Calculated properties

PET-MAD-S 1.6 (machine-learned potential) predicts that Ga2Al2N3Sb (space group Pm) has a volume of 15 Å³ per atom. PBE gives Cd2SeTe (space group P3m1) a volume of 33 Å³ per atom. MEAM (force field) gives MnFe4Co3 (space group Pm) (-1.5% uniaxial strain along [001]) a volume of 12 Å³ per atom. PBEsol predicts that Cu7InO4 (space group C2/m) ((001) plane strained biaxially by -1%) has a volume of 14 Å³ per atom. PBE gives copper (Cu) a volume of 12 Å³ per atom. Experiment gives Cu (Fm-3m) a volume of 11.81 Å³/atom (diffraction). MACE-MPA-0 (machine-learned potential) gives Nb3TaO8 (space group C2/m) (+2% strain applied along the [100] axis) a volume of 12 Å³ per atom. r²SCAN predicts that zinc-blende SnGe has a volume of 29 Å³ per atom. PBE predicts that CuRh (space group Cmmm) (pressurized to 12 GPa) has a volume of 13 Å³ per atom. PBEsol gives platinum monoboride (PtB) (space group P63/mmc) a volume of 11 Å³ per atom. In the lab, it shows a volume of 9.91 Å³/atom (diffraction). LDA predicts that CuVO4 (space group Imma) has a volume of 10 Å³ per atom. MACE-MPA-0 (machine-learned potential) predicts that eta-Zn2Mg (space group P63/mmc) has a volume of 17 Å³ per atom. As measured, it has a volume of 16.23 Å³/atom (diffraction). PBE gives InAlP2 (space group P-4m2) (+0.8% biaxial strain in the (001) plane) a volume of 24 Å³ per atom. LAK predicts that Si5C3 (space group P-43m) (pressurized to 2 GPa) has a volume of 13 Å³ per atom. r²SCAN gives Cd4ZnTe5 (space group Imm2) (-1% biaxial strain in the (001) plane) a volume of 34 Å³ per atom. PET-OMAD-S (machine-learned potential) predicts that Al2GaScN4 (space group Pm) has a volume of 12 Å³ per atom. TPSS gives β-PtTi a volume of 16 Å³ per atom. Experiment gives it a volume of 16.26 Å³/atom (diffraction). PBEsol gives Ta2Nb3As5 (space group C2/m) a volume of 18 Å³ per atom. SevenNet-0 (machine-learned potential) gives SnGe6Pb (space group P3m1) (+0.75% biaxial strain in the (0001) plane) a volume of 28 Å³ per atom. SevenNet-0 (machine-learned potential) gives Li4YTaO6 (space group C2) (+0.8% uniaxial strain along [100]) a volume of 11 Å³ per atom. r²SCAN gives ZrHf3C2N2 (space group I4/mmm) ((001) plane strained biaxially by -1.5%) a volume of 12 Å³ per atom. PBE gives Pt3Al (space group Pm-3m) a volume of 15 Å³ per atom. PBEsol gives SnSiGe2 (space group P-4m2) a volume of 25 Å³ per atom. LDA gives VTaO5 (space group I4mm) a volume of 17 Å³ per atom. Experiment gives VTaO5 (Pnma) a volume of 16.19 Å³/atom (diffraction). vdW-DF-cx+U gives magnesite (magnesium carbonate) (space group R-3c) a volume of 9 Å³ per atom. In the lab, MgCO3 (R-3c) shows a volume of 9.30 Å³/atom (diffraction).